[HSE06] NiAs-type PtSn (space group P63/mmc): theoretical VBM–CBM gap = 0.00 eV; vs observed: band gap 0 eV (B8_1, a metal, no gap)
[r2SCAN+rVV10] Rb2NiSb2 (rubidium nickel antimonide) (space group Cmcm): average volume per atom = 33.2 Å³ per atom
[r²SCAN] Pt-Ag compound Pt3Ag (space group C2/m), neutral silver antisite on the platinum site (Ag_{Pt}) (next to 3 Ag and 9 Pt), cell size N_atoms = 36: DOS near E_F (about ±0.4 eV) = 0.970 states/eV per atom
[HSE06] AgIn5, (010) film, about 13 Å thick, with Cd for the outermost In (remark: doubtful): DOS near E_F (about ±0.2 eV) = 0.356 states/eV per atom
[HISS] germanium phosphide (space group R-3m), nanosheet, layer count 2: theoretical VBM–CBM gap = 1.43 eV; vs observed: bulk GeP (C2/m): band gap 0.9 eV
[HSE06] CaPb4S5 (space group I4/m), neutral Pb interstitial, 30-atom cell: theoretical widest band gap in the vicinity of the Fermi level = 0.667 eV, theoretical energy separation between the highest filled and lowest empty states = 0.667 eV
[HSE06] TaMoS3Se (space group P-3m1), neutral molybdenum vacancy (V_{Mo}), relative to the pure elements, supercell of 36 atoms (remark: doubtful: it includes the strain energy of another functional's geometry): E_f = 6.37 eV
[GGA-PBEsol] 2H-barium nickelate, nickel-site calcium (Ca_{Ni}), substitution level 1/6: net spin magnetisation per cell = 1.973 μB, maximum site-projected spin moment = 0.240 μB
[HSE06] hexagonal tungstic oxide (space group P6/mmm), tungsten-site hafnium (Hf_{W}), 11.1% Hf doping (remark: doubtful: the cells may be in different spin or electronic states, so their differences needn't come from the stated change): theoretical widest band gap in the vicinity of the Fermi level = 1.028 eV, net spin magnetisation per cell = 2 μB, maximum site-projected spin moment = 0.356 μB; vs observed: WO3 (hexagonal, P6/mmm): band gap 2.74 eV (nanostructure, UV-vis diffuse reflectance)
[HSE06] Pt4Ni2GeSi2 (space group Pm), silicon-site indium (In_{Si}) (site 2 of 2), substitution level 1/8: ΔE_sub = 2.10 eV
[HSE06] Sr-Ag-Ga compound Sr3Ag2Ga7 (space group C2/m), neutral strontium vacancy (V_{Sr}) (20-fold site), cell size N_atoms = 36: DOS near E_F (about ±0.4 eV) = 0.318 states/eV per atom
[r2SCAN+D3(BJ)-ATM] RbH2OF (space group Pnma), fluorine-site selenium (Se_{F}), substitution level 1/8: net spin magnetisation per cell = 1 μB, maximum site-projected spin moment = 0.484 μB
[GGA-PBEsol] K2TiF5 (potassium titanium fluoride) (space group Immm), (100) slab, 9.9 Å thin film: maximum site-projected spin moment = 0.811 μB
[HSE06] chalcopyrite zinc tin arsenide, zinc-site tungsten (W_{Zn}), 25% W doping: theoretical widest band gap in the vicinity of the Fermi level = 0.224 eV, theoretical energy separation between the highest filled and lowest empty states = 0.224 eV; vs observed: undoped ZnSnAs2 (chalcopyrite, I-42d): band gap 0.73 eV (300 K)
[HSE06] Ti6Sn2O (titanium tin oxide) (space group P-3m1): DOS near E_F (about ±0.4 eV) = 0.606 states/eV per atom
[HSE06] Ni5O8 (nickel oxide) (space group C2/m), (100) slab, 9.0 Å thin film (remark: not the ground state): net magnetization = 0.31 μB per atom
[LDA] Y2BiO2 (space group I4/mmm), Al substituting for Bi, 1 in 5: DOS near E_F (about ±0.4 eV) = 0.245 states/eV per atom
[GGA-PBEsol] GaAl7N8 (space group Fmm2), neutral Al vacancy (site 3 of 4), 48-atom cell (remark: doubtful: the moment doesn't fit the electron count, so bands are partly filled on this k-mesh): net spin magnetisation per cell = 0.590 μB, maximum site-projected spin moment = 0.056 μB
[HSE06] Pd-Cu-Zn compound PdCu4Zn5, (110) slab, about 8 Å thick, with cadmium in place of the outermost zinc: theoretical VBM–CBM gap = 0.00 eV
[HSE06] tiemannite (mercuric selenide), mercury-site zirconium (Zr_{Hg}), substitution level 1/16: theoretical energy separation between the highest filled and lowest empty states = 0.000 eV
[WC] Rb2NbF2Br4(110) surface (space group C2/m), 5.9 Å thin film (remark: doubtful: a missing or small moment may come from starting with too little spin, or none): E_vac − E_F = 3.86 eV
[rVV10] Mo3S3SeTe2 (space group Cm), nanosheet, layer count 2: reciprocal of the direction-averaged inverse hole effective mass = 1.996 m0
[LDA] ZrCo2P2 (zirconium cobalt phosphide) (space group I4/mmm), (100) slab, 5.5 Å thin film (remark: doubtful: it includes the strain energy of another functional's geometry): surface formation energy = 2.48 J m-2
[r2SCAN+rVV10] SrGa2B2O7 (space group R32) (remark: doubtful: it includes the strain energy of another functional's geometry): formation energy from the elements = -2.55 eV per atom